{"formula": "Ti2Sn", "sg": "P63/mmc", "xc": "r²SCAN+rVV10", "volume [Å³ per atom]": 18, "measured": "volume = 17.81 Å³/atom (diffraction)"}
{"formula": "C16H24Cl4CuN2", "sg": "C2", "xc": "LDA", "largest spin moment on one atom [μB]": 0.463}
{"formula": "Ba2S6SnTi", "sg": "P4mm, #99", "case": "-1.6% (001) biaxial strain", "xc": "SevenNet-0 (machine-learned potential)", "energy relative to the unstrained cell [meV/atom]": 3.669, "mean in-plane stress, positive in tension [GPa]": -1.387}
{"formula": "2H-NiO3Sr", "case": "+2.4% (11-20) biaxial strain", "xc": "r2SCAN", "remark": "doubtful", "hole mass (harmonic mean over directions) [m_e]": 3.901}
{"formula": "Nb2P7SiTa2", "sg": "P1, #1", "xc": "r2SCAN", "formation energy [eV per atom]": -0.7}
{"formula": "N2OZr2", "sg": "I4/mmm, #139", "xc": "MS0", "remark": "doubtful", "hole mass (harmonic mean over directions) [m_e]": 0.675}
{"formula": "Co4Ni3Pd", "sg": "P2/m, #10", "xc": "MACE-MPA-0 (machine-learned potential)", "volume [Å³ per atom]": 12}
{"formula": "Ta4V3", "sg": "P6/mmm, #191", "xc": "PBEsol+DMFT", "largest lasting moment of a d shell in the paramagnet [μB]": 0.196, "largest instantaneous moment of a d shell [μB]": 1.861, "mass enhancement of the quasiparticles": 1.131}
{"formula": "LiLu2NbO6", "sg": "P21/c, #14", "case": "+1.6% (010) biaxial strain", "xc": "r²SCAN+SOC", "volume [Å³ per atom]": 12}
{"formula": "CaBe2Ge2-type Ir2Si2Y", "case": "-1.2% strain applied along the [001] axis", "xc": "PBEsol", "volume [Å³ per atom]": 16, "measured": "unstrained Ir2Si2Y (P4/nmm): volume = 16.12 Å³/atom (293 K, diffraction)"}
{"formula": "ordered Sc0.6Ga0.4N", "sg": "I-4m2, #119", "case": "biaxially strained by -3.6% in the (001) plane, cell otherwise fixed", "xc": "HSE06", "calculated band gap [eV]": 3.0}
{"formula": "Ge2IrLaMg", "sg": "I-4m2, #119", "case": "+3.6% strain applied along the [001] axis", "xc": "HSEsol", "calculated band gap [eV]": 0.0}
{"formula": "BaBi2O6", "sg": "P-31m", "xc": "HSE06", "calculated smallest direct gap [eV]": 2.857, "measured": "optical gap = 1.93 eV (diffuse reflectance)"}
{"formula": "CTi", "sg": "P63/mmc, #194", "xc": "SCAN", "density of states within about 0.2 eV of the Fermi level [states/eV per atom]": 0.239, "mean Fermi velocity [10⁵ m/s]": 4.463}
{"formula": "CO2", "sg": "P42/mnm, #136", "case": "at 1 GPa", "xc": "HSE06+D3", "remark": "doubtful: two programs disagree under rVV10", "hole mass (harmonic mean over directions) [m_e]": 2.849}
{"formula": "SbSc4Te3", "sg": "Cmmm, #65", "xc": "PBEsol", "density [g/cm³]": 5.785, "mean distance to the nearest neighbour [Å]": 2.877}
{"formula": "O2Si", "sg": "Ama2, #40", "case": "at 12 GPa", "xc": "r²SCAN0", "calculated band gap [eV]": 9.5, "measured": "O2Si (quartz, P3121) at ambient pressure: band gap = 9.0 eV (approximate)"}
{"formula": "Kr", "sg": "Fm-3m, #225", "case": "+2% (111) biaxial strain", "xc": "MACE-MPA-0+D3(BJ) (machine-learned potential)", "volume [Å³ per atom]": 50}
{"formula": "S4SnZn3", "sg": "Pm-3m, #221", "xc": "PBEsol", "bulk modulus [GPa]": 85}
{"formula": "C28H14Cl2N4", "sg": "P-1", "case": "+0.75% biaxial strain in the (001) plane", "xc": "rVV10", "remark": "without LO-TO splitting", "highest zone-center phonon [cm⁻¹]": 3122}
{"formula": "Co2Fe2Ni3", "sg": "Cm, #8", "xc": "PBEsol", "formation energy [eV per atom]": 0.0}
{"formula": "CSn", "sg": "R3m, #160", "xc": "HSE06", "volume [Å³ per atom]": 16}
{"formula": "C12H10Cl2HgN2O4", "sg": "P-1", "case": "at 1.5 GPa", "xc": "rVV10", "calculated band gap [eV]": 1.8}
{"formula": "GeRu3", "sg": "P63/mmc, #194", "xc": "LDA", "formation energy [eV per atom]": 0.1}
{"formula": "C14H4S12", "sg": "P-1, #2", "case": "+2% strain applied along the [010] axis", "xc": "M06-HF", "calculated band gap [eV]": 7.1}
{"formula": "CrN5Ti2Zr2", "sg": "Cm, #8", "case": "UUD spin structure", "xc": "WC", "magnetic moment [μB per atom]": 0.1}
{"formula": "Al12CoNi", "sg": "P-1, #2", "xc": "LAK", "density of states within about 0.4 eV of the Fermi level [states/eV per atom]": 0.380}
{"formula": "Cd2Fe3Zn", "sg": "P4/mmm, #123", "xc": "HSE06", "magnetic moment [μB per atom]": 1.5}
{"formula": "Mg2TeS5", "sg": "C2/c", "xc": "r2SCAN", "formation energy [eV per atom]": -0.7}
{"formula": "NbNi", "sg": "Pm-3m, #221", "xc": "OFR2", "volume [Å³ per atom]": 14}
{"formula": "Al3Sb2Se", "sg": "Immm, #71", "xc": "PET-OMAD-S (machine-learned potential)", "volume [Å³ per atom]": 22}
{"formula": "CdMg2Te4Zn", "sg": "I-42m, #121", "xc": "r2SCAN", "electron effective mass [electron masses]": 0.16}